DFT results

compound; symmetry; measured; functional; cell volume per atom [Å³ per atom]
ZnSn3S4; R3m; -; r2SCAN+rVV10; 25.6
Cs2UCl6 (cesium hexachlorouranate(IV)); P-3m1, no. 164; volume 32.61 Å³/atom (diffraction); r2SCAN+rVV10; 31.8
Cs2WSe4; I41/a; -; r2SCAN; 57.2
TlAl3Te5; Cc, no. 9; -; r2SCAN; 35.9
ScPtSn; P-62c; volume 19.13 Å³/atom (diffraction); r2SCAN; 19.5
Cs2CaH2Cl2; I4/mmm, no. 139; -; HSE06; 29.1
LiLaO2; P2_1/c, no. 14; -; r2SCAN; 13.1
LiMg2OsH5; Cmc2_1, no. 36; -; r2SCAN; 11.6
YSc3Ge2; P4/nmm, no. 129; -; r2SCAN; 22.0
Co3Ni2Rh; C2/m, no. 12; -; r2SCAN+rVV10; 11.2
NaScGe2O6 pyroxene; -; volume 12.38 Å³/atom (293 K, diffraction); PBE; 13.0
Li17Mn7SeO25; Cm, no. 8; -; r2SCAN+U; 8.3